Simulation summary

| formula | space group | case | theory | remark | result | experimental value |
|---|---|---|---|---|---|---|
| InGaSbP | P4/nmm | - | r2SCAN meta-GGA | without LO-TO splitting | highest phonon wavenumber at q = 0 (without LO–TO splitting) 264 1/cm | - |
| cubic perovskite RbZnF3 | - | - | HSE06 hybrid DFT | - | calculated smallest direct gap 7.685 eV | - |
| ZnGa2SnAs4 | I-42m | - | r2SCAN meta-GGA | - | cell volume per atom 24 Å³ per atom | - |
| monoclinic Cs3 La1 S6 Sc2 | Cm | - | r2SCAN meta-GGA | - | average high-frequency dielectric constant 4.983; orientationally averaged refractive index in the long-wavelength limit 2.232 | - |
| cubic Fe1 Si1 | Pm-3m | - | DFT-LDA | without LO-TO splitting | highest phonon wavenumber at q = 0 (without LO–TO splitting) 332 1/cm | Fe1 Si1 (cubic B20, P213): highest zone-centre phonon = 454 cm⁻¹ (single crystal, 4 K, far-infrared reflectivity) |
| hexagonal Si1 Sr1 Zn1 | P63/mmc | - | optB86b-vdW | - | electronic density of states near the Fermi level (within about 0.2 eV) 0.219 states/eV per atom | - |
| Mg2PbGeAs4 | I-4 | - | r2SCAN meta-GGA | - | effective mass of electrons 0.07 m_0 | - |
| tetragonal Ag1 Zn5 | P4/mmm | - | vdW-DF3-opt1 | - | cell volume per atom 14 Å³ per atom | - |
| orthorhombic Hg3 Se4 Zn1 | Amm2 | - | DFT-LDA | - | lowest zone-centre optic mode frequency (negative when imaginary) 15.54 1/cm | - |
| cubic Ag1 H6 Ir1 K1 Na1 | F-43m | - | DFT (PBEsol) | - | max. Γ phonon freq. (computed cell) 2185 1/cm | - |
| tetragonal P1 W1 | I41md | - | PET-OMat-S (machine-learned potential) | without LO-TO splitting | highest phonon wavenumber at q = 0 (without LO–TO splitting) 431 1/cm | - |
| rhombohedral Pb5 Pt6 Sn1 | R32 | -2.25% (0001) biaxial strain | r2SCAN meta-GGA | without LO-TO splitting | highest phonon wavenumber at q = 0 (without LO–TO splitting) 172 1/cm | - |
| orthorhombic La1 Li1 S1 Se2 Sr1 | Cmcm | - | PET-OMAD-S (machine-learned potential) | - | lowest zone-centre optic mode frequency (negative when imaginary) 47.21 1/cm | - |
| monoclinic Cl2 Cu3 I1 N1 | Pm | - | DFT-LDA | - | net spin moment 0.1 Bohr magnetons per atom | - |
| cubic Ba1 Si1 Sr1 | F-43m | - | LC-ωPBE | - | calculated energy band gap 4.6 eV | - |
| NiAu2Si | I-4m2 | - | DFT (PBEsol) | - | density ρ 13.86 g/cc; mean nearest-neighbour distance 2.663 Å; length of lattice vector a 3.766 Å; unit cell dimension c 8.119 Å; average Au-site bond length (12 nearest neighbors) 2.734 Å | - |